Computed values

Formula	Symmetry	Case	Theory	Remark	Result	measured
CdBe3Se4	I-42m	-	G₀W₀@r2SCAN	-	minimum direct band gap Eg (G0W0 on r2SCAN) 4.21 eV; minimum direct gap minus fundamental gap from G0W0 on top of r2SCAN 0.00 eV	-
CsSrNi4As4(001) surface	P4/mmm, no. 123	no spin	DFT (PBE)	-	E_vac − EF 1.07 eV	-
solid solution of 10 mol% CdTe in ZnTe, P-doped at a level of 10^20 cm⁻³, grown under hydrogen (10^−1 bar, 950 °C, anion share 0.4) and thermally annealed at 400 °C	-	-	VASP (PBEsol)	-	log10 of the p-type carrier density in 1/cm³ 20.00; acceptor energy level 0.0452 eV; log₁₀ of the concentration of compensating charges in cm⁻³ 15.13; thermodynamic supersaturation -0.0541 eV	-
BaNH	Pnma, no. 62	-	r2SCAN+rVV10	-	heat of formation -0.78 eV/atom	BaNH (Fm-3m): formation enthalpy = -225 kJ/mol (298 K)
SnSe doped to 10^19.03 cm⁻³ with sodium, grown at 300 °C in 10^−2 bar of hydrogen with the anion chemical potential a fraction 1 of the way from the anion-poor to the anion-rich limit, and subsequently annealed at 250 °C	-	-	our DFT code (r2SCAN)	in holes, at the solubility limit	common logarithm of the doping limit per cubic centimetre 19.93	-
grossite CaAl4O7	-	gap: HSE06, wavelength: 589, thickness: 500	r2SCAN+rVV10 with independent particles and HSE06's gap, at long wavelengths	-	zero-frequency IPA refractive index n(0) 1.61; zero-frequency birefringence at the independent-particle level 0.021	refractive index = 1.64 (single crystal, approximate, 0.4% Nd), size of the birefringence = 0.035 (monoclinic, single crystal, at 589 nm)
BaCdZnF6	Cmc2_1, no. 36	ion: Mn2+	a hybrid's calculation of manganese's light (HSE06 ΔSCF on r2SCAN+U's structure, scaled to measurement)	-	Mn²⁺ emission energy 2.05 eV	-
GaAlS3	C2/m	-	r2SCAN+D4	-	heat of formation -1.02 eV/atom	-
NiRuP	P-62m	-	DFT (r2SCAN)	-	average volume per atom 11.6 Å³/atom	-
Ac2AuSi	Amm2, no. 38	-	DFT (r2SCAN)	-	density 9.30 g/cm³; decomposition energy ΔEd (compound minus competing phases) 39 meV/atom; cohesive energy 4.54 eV/atom; Fermi-level density of states 0.73 per eV per atom	-
NbN/HfO2/SiO2 structure (t_HfO2 = 1.4 nm, t_SiO2 = 0.8 nm) containing 1 cap-plane Sc, 3 O-plane N, 4 contact-plane W and 4 second-plane C atoms	-	-	VASP (PBE)	-	gate threshold voltage 0.289 V; log₁₀ of the leakage current density through the gate stack -2.63 A/cm²; 2D carrier density in the channel 6.09 10¹²/cm²; WF_eff 4.49 eV	-
Si: silicon with 1 C and 2 H added, structure 434165	-	-	DFT (r2SCAN)	-	energy relative to the starting structure -0.73 eV	-
Cu3Ta7O19	P6_3/m, no. 176	-	hybrid DFT (HSE06)	-	calculated bandgap 2.45 eV	-
diamond NV⁻ (cap Ge+Ge)	-	-	our DFT code (r2SCAN)	-	zero-phonon transition energy 1.612 eV; total HR factor (S) 2.19; z component of the Stark dipole 2.48 D	-
Mg7(HPO4)4(PO4)2	P-1, no. 2	-	DFT (r2SCAN)	-	calculated minimum direct band gap 6.17 eV	-
TaReO6	P21	ion: Li, by: interstitial	the learned potential PET-MAD (on structures that it relaxed and DFT didn't)	-	migration energy of interstitial lithium from a machine-learned potential 0.46 eV	-
LaY(102) surface	P4/nmm, no. 129	-	DFT (PBE)	-	surface formation energy 0.82 J m⁻²	-
N,N-dimethylsilanamine at 100 °C	-	-	B3LYP-D3(BJ) energies with OrbMol vibrations in transition-state theory and a hole-coating simulation	-	log10(coated area/total area) for the slower surface -8.58	-
β-Li2TiO3	C2/c, no. 15	-	hybrid DFT (HSE06)	-	average volume per atom 8.8 Å³/atom	volume = 8.86 Å³/atom (diffraction)
Sr2ZnSi2O7(221) surface	P-42_1m, no. 113	-	DFT (r2SCAN)	-	surface formation energy 1.19 J m⁻²	-
GaP–26% GaAs solid solution with 10^17.18 cm⁻³ Be doping, grown at 900 °C (anion share 0.15)	-	-	HSE (33% exact exchange) with charged-cell correction	-	acceptor energy level 0.0343 eV	-
TiSe3	P2_1/m, no. 11	-	r2SCAN+rVV10	-	density 5.42 g/cm³; decomposition energy ΔEd (compound minus competing phases) 13 meV/atom; cohesive energy 4.21 eV/atom	-
WSe2: monolayer WSe2 with 2 Nb added, and 1 Se and 2 W removed, structure 6375b6	-	-	DFT (r2SCAN)	-	energy relative to the starting structure -3.41 eV	-
Pb2SnClF5	P4mm	-	HSE06+D3	-	calculated bandgap 3.74 eV	-